We ran HSE06@PBE on α-NaH2N in Fddd (+4.5% uniaxial strain along [001]) and found that its calculated band gap is 3.29 eV.
When SnCdSe2 in P4/nmm is calculated with rSCAN, the calculated band gap is 0.00 eV.
We ran HSE06@PBE on AlB3N4 in Pmm2 (at a pressure of 2 GPa) and found that its calculated band gap is 3.66 eV.
We ran hybrid DFT (HSE06) on CuAu-I-type GaAs0.5Sb0.5 and found that its calculated band gap is 0.47 eV. In experiments on GaAs0.5Sb0.5 (alloy, F-43m), the band gap is 0.81 eV.
We ran GW (G₀W₀@PBE) on 1T-hafnium disulphide in P-3m1 (biaxially strained by +3% in the (0001) plane, cell otherwise fixed) and found that its calculated band gap is 2.10 eV. As measured, unstrained HfS2 (1T octahedral layered, P-3m1) has a band gap of 1.96 eV.
We ran hybrid DFT (HSE06) on Al2PSb in R3m (-0.5% biaxial strain in the (10-10) plane) and found that its calculated band gap is 1.11 eV.
When RbO4Cl in F-43m is calculated with hybrid DFT (HSE06), the calculated band gap is 6.92 eV.
When Pt2Ti2SiGe in P-4m2 (-2.4% uniaxial strain parallel to [100]) is calculated with hybrid DFT (HSE06), the calculated band gap is 1.51 eV.
We ran r2SCAN+rVV10 on AlBNAs in P-6m2 (+2% uniaxial strain parallel to [11-20]) and found that its calculated band gap is 0.00 eV.
We ran DFT-PBE on Ga2Ni2N in P4/mmm and found that its calculated band gap is 0.00 eV.
When Ga2InAlO6 in P-3m1 is calculated with PBE0, the calculated band gap is 4.62 eV.
We ran HSE06+D3(BJ) on α-cesium lead tribromide (at a pressure of 3 GPa) and found that its calculated band gap is 1.47 eV.
When AlWMo2 in P2/m (-1.6% biaxial strain in the (100) plane) is calculated with DFT-PBE, the calculated band gap is 0.00 eV.
We ran HSE06@PBE on Ag3PO3 in R3c and found that its calculated band gap is 2.28 eV.
We ran mBJ on hexagonal zinc(II) selenide and found that its calculated band gap is 2.92 eV. Experiment gives it a band gap of 2.8 eV (wurtzite, 0 K, direct).
When PtHfSe4 in P2/m is calculated with HSE06@PBE, the calculated band gap is 0.46 eV.
When Bi2LuO4Cl in P4/mmm is calculated with HSE06@PBE, the calculated band gap is 2.48 eV.
We ran PBE0 on niobium dioxide fluoride in Amm2 and found that its calculated band gap is 3.87 eV. In experiments on NbO2F (alloy, Pm-3m), the band gap is 3.2 eV.
When KH2PO3Te in Cm is calculated with WC, the calculated band gap is 3.00 eV.
We ran MS2 on Al2Nb3Ti3C4 in P-3m1 and found that its calculated band gap is 0.00 eV.
We ran hybrid DFT (HSE06) on TiSiC2 in P6_3mc ((0001) in-plane biaxial strain of -2%) and found that its calculated band gap is 1.58 eV.
We ran PBE+D3(BJ) on ordered Ge0.125Si0.875C in P3m1 and found that its calculated band gap is 1.95 eV.
When ordered SnS0.6Se1.4 in P3m1 is calculated with rev-vdW-DF2, the calculated band gap is 0.51 eV.
We ran DFT (LDA) on AgCa in Cmcm ((001) in-plane biaxial strain of +1%) and found that its calculated band gap is 0.00 eV.